Simulation summary

lead hafnium titanium oxide (Pb2HfTiO6) [#38] by SevenNet-0 (machine-learned potential) (remark: without LO-TO splitting) → ω_max(Γ) 766 cm⁻¹
PZT 50/50 [#99] by PBEsol (remark: without LO-TO splitting) → ω_max(Γ) 764 cm⁻¹
K2PdPbO4 [I-4m2] by PBE (remark: without LO-TO splitting) → ω_max(Γ) 456 cm⁻¹
rubidium calcium hydride (Rb2CaH4) [#139] by rVV10 (remark: without LO-TO splitting) → ω_max(Γ) 1190 cm⁻¹
spinel CdCr2S4 [Fd-3m], -1% biaxial strain in the (001) plane by PBE (remark: without LO-TO splitting) → ω_max(Γ) 371 cm⁻¹; vs expt.: unstrained CdCr2S4 (cubic spinel, Fd-3m): highest zone-centre phonon = 396 cm⁻¹ (single crystal, Raman scattering)
3R-molybdenum disulfide, +0.75% (0001) biaxial strain by LDA (remark: without LO-TO splitting) → ω_max(Γ) 466 cm⁻¹; vs expt.: unstrained MoS2 (P63/mmc): highest zone-centre phonon = 470 cm⁻¹ (300 K, infrared reflectivity)
wurtzite AlN [P63mc] by PBEsol (remark: without LO-TO splitting) → ω_max(Γ) 716 cm⁻¹; vs expt.: AlN (F-43m): highest zone-centre phonon = 646 cm⁻¹ (film, infrared spectroscopic ellipsometry)
SrPbO3 [Imma] by SevenNet-0 (machine-learned potential) (remark: without LO-TO splitting) → ω_max(Γ) 567 cm⁻¹
indium gallium phosphide (In2GaP3) [#44], under uniaxial strain of -2.4% in the [001] direction by PBEsol (remark: without LO-TO splitting) → ω_max(Γ) 363 cm⁻¹
ScMgSe2I [#119], pressurized to 3 GPa by PET-OMAD-S+D3(BJ) (machine-learned potential) (remark: without LO-TO splitting) → ω_max(Γ) 342 cm⁻¹
SiSn [#51] by GFN1-xTB (tight binding) (remark: without LO-TO splitting) → ω_max(Γ) 459 cm⁻¹
B20 ruthenium monosilicide, under uniaxial strain of -1.5% in the [111] direction by PBE (remark: without LO-TO splitting) → ω_max(Γ) 447 cm⁻¹
HfZrO4 [P-4m2] by LDA (remark: without LO-TO splitting) → ω_max(Γ) 669 cm⁻¹
hexagonal chromium disilicide by optB88-vdW (remark: without LO-TO splitting) → ω_max(Γ) 452 cm⁻¹; vs expt.: highest zone-centre phonon = 456 cm⁻¹ (the highest Raman-active mode, at 295 K, by Raman spectroscopy, on a single crystal)
strontium chloride [#58] by PBEsol (remark: without LO-TO splitting) → ω_max(Γ) 230 cm⁻¹
In4SbAs2P [#111] by PET-OMat-S (machine-learned potential) (remark: without LO-TO splitting) → ω_max(Γ) 267 cm⁻¹